compound	symmetry	case	expt.	theory	remark	result
AlYO$_3$(11-20) surface	P3m1	6.6 Å slab	-	MACE-MPA-0+D3(BJ) (machine-learned potential)	-	surface energy σ 0.68 J m⁻²
body-centered cubic Au(001) surface	-	8.3 Å slab	Au (Fm-3m): mean surface energy 1.4 J/m² (solid-vapor)	revPBE	doubtful: it includes the strain energy of another functional's geometry	surface energy σ 0.84 J m⁻²
Mg$_4$Zn$_2$S$_3$Te$_3$	Cm	-	-	DFT (PBEsol)	-	hole effective mass (harmonic mean over directions) 0.394 m_0; G$_{Hill}$ 16.86 GPa; Hill-averaged Young's modulus 45.27 GPa; largest normal-mode wavenumber at the simulation cell's Brillouin-zone center 346.4 1/cm; enthalpy of mixing ΔH$_{mix}$ from the P3m1 end members Mg$_2$STe and Zn$_2$STe 7.449 meV atom⁻¹; Poisson's ratio (Voigt–Reuss–Hill average) 0.343
ordered In$_{0.5}$Ga$_{0.5}$Se	P-6m2	$\mathrm{Cd_{Ga}}$, 1 out of 8	-	PBE+D3(BJ)	doubtful: the moment doesn't fit the electron count, so bands are partly filled on this k-mesh	M$_{tot}$ per cell 0.555 Bohr magnetons; maximum spin magnetic moment on a single atom 0.025 Bohr magnetons
W$_3$Se$_5$S	-	$\mathrm{Br_{Se}}$ (site 2 of 3) in a sheet, 1 out of 20	-	DFT (PBEsol)	doubtful	vacuum work function 3.58 eV
Zn$_3$SeTe$_2$	P3m1	-	-	PET-OMAD-S (machine-learned potential)	-	G$_{Hill}$ 24.47 GPa; Hill-averaged Young's modulus 63.61 GPa; elastic stiffness constant C$_{11}$ 91.65 GPa; elastic stiffness constant C$_{12}$ 36.21 GPa; elastic stiffness constant C$_{13}$ 30.81 GPa; elastic stiffness constant C$_{33}$ 97.15 GPa
AlBN$_2$(010) surface	Pmc2$_1$	15.0 Å slab	-	DFT (PBE)	doubtful: it includes the strain energy of another functional's geometry	surface energy σ 2.73 J m⁻²
LuGaAl$_2$O$_6$	R3	-	-	DFT-LDA	-	hole effective mass (harmonic mean over directions) 1.811 m_0; G$_{Hill}$ 98.35 GPa; Hill-averaged Young's modulus 255.6 GPa; largest normal-mode wavenumber at the simulation cell's Brillouin-zone center 716.2 1/cm; enthalpy of mixing ΔH$_{mix}$ from the R32 end members LuAlO$_3$ and GaAlO$_3$ -5.089 meV atom⁻¹; Poisson's ratio (Voigt–Reuss–Hill average) 0.299
Pt$_3$Ag$_2$	C2/m	$\mathrm{Cd_{Ag}}$, 8.33% Cd doping	-	r2SCAN meta-GGA	-	lattice constant a 8.775 angstrom; length of lattice vector b 4.008 angstrom; cell parameter along the c axis 6.245 angstrom; ⟨d$_{NN}$⟩ (dopant site, 12-fold coordination) 2.848 angstrom; change in cell volume per atom 0.376 %
FeAl(110) surface	Pm-3m	6.0 Å slab	-	PW91	-	net magnetic moment μ 0.76 μ_B/atom
In$_2$S$_3$(0001) surface	R-3c	8.8 Å slab	bulk In2S3 (β, I41/amd): band gap 2.0 eV	HSE06+D3(BJ)	-	calculated energy gap 2.74 eV
alpha-GeSe	-	2D sheet, 2 layers thick	GeSe (Pnma): electron affinity 4.27 eV (ionisation energy less the band gap)	r2SCAN+rVV10	-	CBM depth below vacuum 3.55 eV
ordered In$_{0.5}$Al$_{0.5}$Sb(11-20) surface	R3m	6.8 Å slab	-	revTPSS	-	CBM depth below vacuum 4.65 eV
Ga$_2$AlAs$_3$(11-20) surface	P3m1	10.0 Å slab	-	WC	-	CBM depth below vacuum 4.19 eV
AuCuSb$_2$(10-10) surface	P-3m1	14.9 Å slab	-	DFT (PBE)	-	vacuum work function 4.29 eV
ordered Hf$_{0.25}$Zr$_{0.25}$Ti$_{0.5}$N	P-1	$\mathrm{Mo_{Ti}}$, 1 out of 8	-	r2SCAN meta-GGA	-	D(E) averaged from about 0.4 eV below to about 0.4 eV above E$_F$ 0.375 states/eV per atom